Computed values

FeNi6(100) in C2/m, film 8.2 angstroms in thickness; EAM (force field); specific surface energy: 1.94 J/m²
GeSiO4 in C2221, Ga substituting for Ge, 1 in 4; PBEsol; total spin magnetic moment of the cell: 1 Bohr magnetons; highest spin magnetic moment among all atomic sites: 0.142 Bohr magnetons
Ni2ZnGa, thin (110)-oriented layer, thickness ≈ 8 Å; r2SCAN; theoretical band gap: 0.00 eV
Si3GeSn2(100) in I-4m2, 4.1 Å thick hydrogen-passivated film; LDA; electron affinity (EA): 3.50 eV
zinc-blende InP in F-43m, (110) surface, 10.5 Å film; MACE-MPA-0+D3(BJ) (machine-learned potential); specific surface energy: 0.78 J/m²; vs lab value: surface energy 0.86 J/m² ((110) face, fracture surface energy)
ScLaBiAlO6 in R3; r2SCAN (remark: doubtful: it includes the strain energy of another functional's geometry); enthalpy of formation: -3.09 eV/atom
In3GaAlSb5 in R3m, (11-20) surface, 4.5 Å film; r2SCAN; mean distance to the closest neighbouring atom: 2.702 Å; film thickness measured between the outermost atomic centers: 3.058 Å; smallest interatomic separation: 2.603 Å
Ti2Ni2SiGe in Pmn2_1; PBE; electronic density of states near the Fermi level (within about 0.4 eV): 0.571 states/eV per atom; mixing enthalpy with respect to Pnma TiNiGe and Pnma TiNiSi: 0.461 meV atom⁻¹
SrAlSnH(11-20) in P3m1, film 8.9 angstroms in thickness; SCAN; valence band maximum below the vacuum level: 4.00 eV
Ta2MoCN2 in Amm2; SevenNet-l3i5 (machine-learned potential); volume per atom: 11.5 A^3/atom
CsCl-type CoFe(110), film 5.9 angstroms in thickness; PBEsol; vacuum work function: 4.96 eV
ordered SnSe1.25S0.75 in Cm, free-standing 2D crystal, layer count 2; LDA; theoretical band gap: 0.61 eV
Sn2SiGeO8 in Immm; PBEsol; orientationally averaged effective hole mass (harmonic average): 1.504 m0; G_Hill: 104.2 GPa; Young's modulus (Voigt–Reuss–Hill average): 266.4 GPa; largest normal-mode wavenumber at the simulation cell's Brillouin-zone center: 773.8 cm-1
MgZnGa3AlO8 in R3m; PBEsol; CBM effective mass: 0.28 m0
lonsdaleite (C) in P63/mmc, (0001) surface, 14.6 Å film, hydrogen-capped; LAK; valence band maximum below the vacuum level: 3.24 eV
LaYAl2O6 in R32, neutral Y-on-La antisite, 40-atom cell; r2SCAN; theoretical max. energy gap near E_F: 5.186 eV; theoretical energy separation between the highest filled and lowest empty states: 5.186 eV
Hf4Zr2Se7S5, free-standing 2D crystal; PBE; electron affinity (EA): 5.08 eV
BeFeNi2 in P4/mmm, (110) surface, 3.6 Å film; PBE; mean distance to the closest neighbouring atom: 2.256 Å; film thickness measured between the outermost atomic centers: 1.760 Å; smallest interatomic separation: 2.189 Å
SrZnOS in Cmcm; PBEsol; lattice parameter a: 3.793 Å; b: 12.35 Å; c: 5.848 Å; crystal density: 4.875 g/cc; mean distance to the closest neighbouring atom: 2.224 Å; mean interatomic distance between strontium and its 4 nearest neighbouring atoms: 2.705 Å
PtNiS2 in R3m; SCAN; electronic density of states near the Fermi level (within about 0.2 eV): 0.536 states/eV per atom; mean Fermi speed: 5.185 10⁵ m/s
LuNiZnIn in F-43m, Ga replacing Zn (GaZn), on 1 of 8 sublattice sites; PET-OMAD-S (machine-learned potential); substitution energy: -0.05 eV
ordered ZrSi0.5Ge0.5(100) in Pmn2_1, film 11.5 angstroms in thickness; PBE; vacuum work function: 3.51 eV
CsCl-type MgLa; PBE; volume per atom: 31.1 A^3/atom; vs lab value: volume 31.05 Å³/atom (diffraction)
Ti, (10-10) film, about 14 Å thick, with Ta for the outermost Ti; LDA; theoretical band gap: 0.00 eV
Ta2V(001) in Fmmm, film 6.6 angstroms in thickness; PBEsol; specific surface energy: 2.56 J/m²
rock-salt LaAs in Fm-3m, Sn replacing As (SnAs), x_Sn = 25%; PBE (remark: doubtful); electronic density of states near the Fermi level (within about 0.4 eV): 0.442 states/eV per atom
roquesite (CuInS2), (110) slab, film 7.9 angstroms in thickness; PBEsol (remark: doubtful: it includes the strain energy of another functional's geometry); specific surface energy: 0.59 J/m²
Hg3SeTe2 in I-4m2, As replacing Se (AsSe), on 1 of 5 sublattice sites; PET-OMat-S (machine-learned potential); substitution energy: 0.91 eV
SnGeSi2O8 in Immm; PBE0@PBE; theoretical band gap: 5.14 eV
InGaS3(10-10) in R32, film 3.7 angstroms in thickness; PBEsol; valence band maximum below the vacuum level: 6.29 eV
Pt in Fm-3m, neutral H interstitial, 27-atom cell; optB86b-vdW; electronic density of states near the Fermi level (within about 0.4 eV): 1.393 states/eV per atom
Sn2GeSe6 in C2/m, free-standing 2D crystal, layer count 2; HSE06@PBE; theoretical band gap: 0.89 eV